Computed values

| Compound | Space group | Case | Theory | Remark | Result | experimental value |
|---|---|---|---|---|---|---|
| H3SBr | R3m | neutral S vacancy, 35-atom cell | HSE06+D3(BJ) | - | calculated largest E_g near the Fermi energy 5.235 eV; calculated occupied-unoccupied gap 5.235 eV | - |
| AuKRbSb | Amm2, #38 | Pb_Au, sublattice concentration 1/8 | DD-RSH-CAM | - | calculated largest E_g near the Fermi energy 0.998 eV; calculated occupied-unoccupied gap 0.998 eV; net spin magnetisation per cell 1 μ_B; largest on-site spin moment 0.216 μ_B | - |
| Ag3PTe4 | Pmn21, #31 | - | HSE06 | doubtful | calculated largest E_g near the Fermi energy 0.752 eV | - |
| Zn3Cd3S4Te2 | Cm, #8 | neutral V_Te (next to 1 Cd and 3 Zn), calculated in a cell of 36 atoms | HSE06 | - | calculated largest E_g near the Fermi energy 1.560 eV; calculated occupied-unoccupied gap 1.560 eV | - |
| Ga3InSe3S | - | 2D sheet | HSEsol | - | calculated largest E_g near the Fermi energy 2.632 eV; calculated occupied-unoccupied gap 2.632 eV | - |
| Mg3BN3 | P63/mmc, #194 | - | TASK | - | calculated largest E_g near the Fermi energy 2.867 eV; calculated occupied-unoccupied gap 2.867 eV | - |
| SnPS3 | P21/c | - | HISS | - | calculated largest E_g near the Fermi energy 2.702 eV; calculated occupied-unoccupied gap 2.702 eV | - |
| Sn2TiPb3O9 | P3m1, #156 | - | HSE06 | - | calculated largest E_g near the Fermi energy 3.877 eV; calculated occupied-unoccupied gap 3.877 eV | - |
| MoSeTe | - | P substituting for Te in a sheet, 1 in 12 | PBEsol | - | calculated largest E_g near the Fermi energy 1.078 eV; calculated occupied-unoccupied gap 0.123 eV | - |
| Sn6SiO8 | I-4m2, #119 | Zn_Sn, sublattice concentration 1/12 | HSE06 | - | calculated largest E_g near the Fermi energy 1.987 eV; calculated occupied-unoccupied gap 1.987 eV | - |
| LaRbS2 | R-3m, #166 | neutral V_S, calculated in a cell of 28 atoms | HSE06 | doubtful: the moment doesn't fit the electron count, so bands are partly filled on this k-mesh | calculated largest E_g near the Fermi energy 2.359 eV; calculated occupied-unoccupied gap 0.000 eV; net spin magnetisation per cell 0.750 μ_B; largest on-site spin moment 0.034 μ_B | LaRbS2 (R-3m): band gap 3.84 eV (doped, band edge in photoluminescence excitation) |
| CdAt3 | C2, #5 | I_At (site 1 of 4), sublattice concentration 1/24 | HSE06 | - | calculated largest E_g near the Fermi energy 2.333 eV; calculated occupied-unoccupied gap 2.333 eV | - |